Computed values

When KCuCoF6 in P4/nmm is calculated with r²SCAN+U, the largest atomic moment is 3.07 μB, the magnetisation is 0.00 T and the lead of parallel spins over the best other order is -125 meV per magnetic atom.
We ran DFT-r2SCAN on Be3FeMo2 in P6_3/mmc, hexagonal and found that its largest atomic moment is 2.25 μB, its magnetisation is 0.00 T, its size of the spin polarisation at Fermi level is 0.0 % and its lead of parallel spins over the best other order is -58 meV per magnetic atom.
We ran DFT-r2SCAN on corundum-type vanadium sesquioxide in R-3c, rhombohedral and found that its largest atomic moment is 1.37 μB, its magnetisation is 0.00 T and its size of the spin polarisation at Fermi level is 0.0 %. In the lab, it shows an ordered moment of 1.2 μB (for V).
When Fe2MnSi in P4/mmm is calculated with DFT-PBE, the largest atomic moment is 2.18 μB, the magnetisation is 1.49 T, the size of the spin polarisation at Fermi level is 2 % and the lead of parallel spins over the best other order is 68 meV per magnetic atom. Experimentally, Fe2MnSi (Fm-3m) has a saturation moment per atom of 0.625 μB (isothermal magnetization at 100 K).